* InS [P63/mmc]: HSE06 theoretical E_gap 1.7 eV; vs expt.: InS (orthorhombic, Pnnm): band gap = 2.11 eV (single crystal, 10 K, optical absorption)
* Ga3PAsSb [Cm]: HSEsol theoretical E_gap 0.9 eV
* CoNi2Pd2 [R3m]: EAM (force field) C44 46.81 GPa, Poisson's ratio (Voigt–Reuss–Hill average) 0.348, v_L (polycrystal) 4.751 km/s, v_t (polycrystal) 2.293 km/s, θ_D from elastic constants 327.9 K
* beta-Co: PBEsol lattice constant a 3.479 Å, crystallographic density D_x 9.294 g/cm³, ⟨d_NN⟩ 2.460 Å; vs expt.: a = 3.55 Å (fcc (β), 293 K), density = 8.7 g/cm³ (β, 293 K)
* CsCl-type RuSi [Pm-3m], +1.5% biaxial strain in the (110) plane: r2SCAN (remark: without LO-TO splitting) highest phonon wavenumber at q = 0 (without LO–TO splitting) 255 cm-1
* Pb3Zn3S2Se4 [P4mm]: PBE formation energy per atom -0.4 eV/atom
* cubic perovskite PbTiO3, started as Pm-3m: PBE volume 13 Å³/atom; vs expt.: PbTiO3 (P4mm): volume = 12.66 Å³/atom (90 K, diffraction)
* GdCoAgB2 [I-4m2], at 16 GPa: PBEsol total magnetic moment per atom 1.5 μB per atom
* rock-salt CdS [Fm-3m]: r²SCAN+D4 volume 20 Å³/atom; vs expt.: CdS (F-43m): volume = 24.81 Å³/atom (diffraction)
* MgIr2Si [Fm-3m]: PBEsol (remark: doubtful: the average over energy may be far from the value at the Fermi level itself, and can even change the other way) mean density of states in a window of roughly ±0.2 eV centred on E_F 0.391 states/eV per atom, ⟨v_F⟩ 3.211 10⁵ m/s
* Sn2GeC [P-4m2], at 2 GPa: PBE+D3 theoretical E_gap 0.0 eV
* In3GaTe4 [P3m1]: PBEsol+D3 G_H 13.44 GPa, polycrystalline Young's modulus (Hill) 33.86 GPa, C11 56.26 GPa, C12 19.79 GPa, C13 11.82 GPa, C33 27.79 GPa
* HgMn2O4 [Fddd]: r2SCAN largest local magnetic moment (spin contribution) 3.730 μ_B
* Ge2PbC3 [P3m1]: MACE-MPA-0 (machine-learned potential) (remark: doubtful: it includes the strain energy of another functional's geometry) formation energy per atom 0.9 eV/atom
* Mg5ZnS6 [C2/m], +2% uniaxial strain along [100], other dimensions held: r2SCAN ⟨d_NN⟩ 2.584 Å, d_min(S–first shell) 2.570 Å, d_max from S to its first coordination shell 2.634 Å
* GeSi2 [P-3m1]: PBEsol bulk elastic modulus 85 GPa
* Al8P3As5 [Pm]: MS2 hole conductivity effective mass (directional harmonic mean) 0.340 m_e
* NaCl-type CsF: rVV10 hole conductivity effective mass (directional harmonic mean) 1.847 m_e
* cubic CsPbBr3 [Pm-3m]: PBE+D3 conduction-band effective mass 0.21 m_e
* CsH2PO4 [P21/m], -3% uniaxial strain along [001]: PBEsol volume 14 Å³/atom; vs expt.: unstrained CsH2PO4 (P21/m): volume = 14.67 Å³/atom (diffraction)
* CdZnSSe [P3m1], +2.4% uniaxial strain along [0001]: PBEsol average Poisson strain -0.737 %
* HfO2 [Pca21], -0.8% uniaxial strain along [010]: vdW-DF volume 12 Å³/atom; vs expt.: unstrained HfO2 (P21/c): volume = 11.53 Å³/atom (diffraction)
* WMoS4 [P-6m2], -2% uniaxial strain along [11-20]: PBE0 theoretical E_gap 2.0 eV; vs expt.: unstrained WMoS4 (alloy, P63/mmc): band gap = 1.4 eV (photoluminescence at ambient conditions)
* TiSnS4 [P-3m1], +2.4% biaxial strain in the (0001) plane, other dimensions held: PBEsol0 theoretical minimum direct band gap 1.828 eV